Calculated properties

Compound; Symmetry; System; experiment; Method; Remark; Result
orthorhombic GeHfSi; F222; -; -; PET-OMat-S (machine-learned potential); -; "G_Hill 84.13 GPa; Hill-averaged Young's modulus 205.7 GPa; Poisson's ratio νH in the Hill approximation 0.223; aggregate compressional wave velocity VP 5.106 km s⁻¹; polycrystalline transverse sound velocity 3.050 km s⁻¹; θD^el 390.2 K"
hexagonal GeHfO4; P-6m2; -; -; DFT-PBE; doubtful: it includes the strain energy of another functional's geometry; formation energy -2.44 eV per atom
trigonal Ce2S2Te; P-3m1; -; -; DFT-r2SCAN; -; volume 29.3 Å³/atom
Cu3Au-type Cu3Pd; -; -4.5% biaxial strain in the (001) plane; unstrained Cu3Pd (Pm-3m): volume = 12.56 Å³/atom (diffraction); PET-MAD-S 1.6 (machine-learned potential); -; volume 11.8 Å³/atom
tetragonal HfO6RuSr2; P4/mcc; +2.4% biaxial strain in the (001) plane; -; DFT-PBE; -; "a-axis length 5.820 Å; c-axis lattice parameter 8.061 Å; density 6.700 g cm⁻³; average nearest-neighbor distance 2.164 Å; shortest bond length from Ru to its first coordination sphere 2.015 Å; distance from Ru to its farthest first-shell neighbor 2.046 Å"
rhombohedral ordered GaP0.2As0.8; R3m; +0.5% biaxial strain in the (0001) plane; -; PET-OMat-S (machine-learned potential); -; volume 23.4 Å³/atom
tetragonal C2TaZr; P4/mmm; +4.5% shear strain between [001] and [110]; -; DFT-PBEsol; -; "average nearest-neighbor distance 2.265 Å; shortest bond length from C to its first coordination sphere 2.265 Å; distance from C to its farthest first-shell neighbor 2.278 Å"
tetragonal AlNaSi; P4/nmm; +1% biaxial strain in the (110) plane; unstrained AlNaSi (P4/nmm): volume = 21.03 Å³/atom (diffraction); DFT-PBE; -; volume 21.2 Å³/atom
trigonal ordered Sc0.5Al0.5N; P3m1; -; -; GW (G0W0 from LDA); -; calculated energy band gap 4.24 eV
monoclinic ordered Cd0.25Mg0.75O; Cm; -; -; DFT-PBEsol; -; formation energy -2.27 eV per atom
trigonal AuCo2Cu3Sn6; P312; +3.6% uniaxial strain along [11-20], other dimensions held; -; DFT-PBEsol; -; "mean density of states in a window of roughly ±0.4 eV centred on EF 0.550 states/eV per atom; σ_uniaxial (tensile > 0) 5.203 GPa"
Ga3AlN4; Pm; -2% biaxial strain in the (001) plane; -; DFT-PBE; -; volume 11.2 Å³/atom
HfTiZr2O8; Immm; -; -; DFT-PBE; doubtful; lowest zone-center optical phonon frequency (negative if imaginary) 45.28 cm⁻¹
YSc; P-6m2; -1.2% biaxial strain in the (0001) plane; -; PET-MAD-S 1.6 (machine-learned potential); -; volume 28.8 Å³/atom
HfSSe; P-3m1; at 2 GPa; -; PBE+D3(BJ); -; volume 21.8 Å³/atom
monoclinic ordered Ge0.5Si0.5O2; C2; -3% biaxial strain in the (001) plane; -; DFT (LDA); -; "strain energy per atom 6.172 meV atom⁻¹; mean in-plane normal stress in the tension-positive convention -2.448 GPa"
monoclinic CGe2Si; Cm; -; -; DFT-PBEsol; -; volume 16.1 Å³/atom
tetragonal C3Si2; I-4m2; +2.4% uniaxial strain along [001]; -; GFN1-xTB (tight binding); doubtful; hole effective mass (harmonic mean over directions) 1.040 mₑ
hexagonal ordered CoNiSi0.5Ge0.5; P-6m2; -; -; PET-OMat-S (machine-learned potential); -; c44 61.43 GPa
cubic O3W; -; +1.6% biaxial strain in the (110) plane, other dimensions held; -; DFT (LDA); doubtful; lowest zone-center optical phonon frequency (negative if imaginary) -369.9 cm⁻¹
monoclinic Cr3O8Sr2; C2/m; -; -; PBE+U; -; "a-axis length 11.71 Å; unit-cell edge length b 6.099 Å; c-axis lattice parameter 5.115 Å; interaxial angle β in the conventional cell 110.1 deg"
GeZr2O6; Immm; on the lattice of HfZr2O6; -; DFT-PBE; -; "average nearest-neighbor distance 2.176 Å; avg. NN distance at the Ge site (8 neighbors) 2.168 Å"
orthorhombic LiN3Si2; Cmc2_1; -; -; SCAN; -; electron effective mass 0.79 mₑ
ordered GeS0.5Se0.5; -; sheet; -; DFT-HSE06; -; ionization potential 4.46 eV
hexagonal GeNi2; P6_3/mmc; at 6 GPa; -; DFT-PBEsol; -; mean density of states in a window of roughly ±0.2 eV centred on EF 0.577 states/eV per atom
rhombohedral ordered Ge1.5Si1.5N4; R3; -2.4% biaxial strain in the (0001) plane; -; HSE06@PBE; -; calculated minimum direct energy gap 4.744 eV
monoclinic O3PbTe; P2_1/m; -2% uniaxial strain along [010]; -; DFT-r2SCAN; doubtful; hole effective mass (harmonic mean over directions) 1.546 mₑ
rhombohedral ordered ScGa0.5Al0.5S3; R3; -; -; B3LYP; -; calculated minimum direct energy gap 3.246 eV
Bi2STe2; -; sheet, +2.4% uniaxial strain along a shortest lattice vector; -; PW91; -; hole effective mass (harmonic mean over directions) 0.270 mₑ
cryolite-type Cl6Na3Sc; -; -; -; DFT-PBE; -; "shortest bond length from Cl to its first coordination sphere 2.489 Å; distance from Cl to its farthest first-shell neighbor 3.070 Å"
full-Heusler MnNi2Sn; -; -; -; DFT-PBE; -; "mean density of states in a window of roughly ±0.2 eV centred on EF 0.652 states/eV per atom; avg. Fermi velocity vF 4.485 10⁵ m/s; spin polarisation near the Fermi level -26.78 %; maximum local spin moment 3.560 Bohr magnetons"
InSb-I; -; -0.5% uniaxial strain along [111]; unstrained InSb (sphalerite, F-43m): band gap = 0.17 eV (300 K, direct); DFT-HSE06; doubtful: the gap is so narrow that the bands may be crossed or inverted; calculated minimum direct energy gap 0.089 eV